First-principles data

[r2SCAN meta-GGA] rhombohedral Cr3Mo3Ge2 (space group R32, No. 155), superlattice with 1/1 periodicity: ΔH_f = 0.00 eV atom⁻¹
[DFT (PBEsol)] monoclinic ordered TiPdSi0.5Ge0.5 (space group P2_1/m, No. 11), superlattice with 2/2 periodicity: Debye characteristic temperature from elastic data = 454.6 K
[rev-vdW-DF2] 4H-SnS2: hole effective mass m_h* harmonically averaged over directions = 1.073 m₀
[DFT (PBEsol)] tetragonal UAsS (space group P4/nmm, No. 129): magnetic moment = 0.73 Bohr magnetons per atom [experimental value: saturation moment per atom 0.39 μB (4.2 K, spontaneous moment from easy-axis magnetisation)]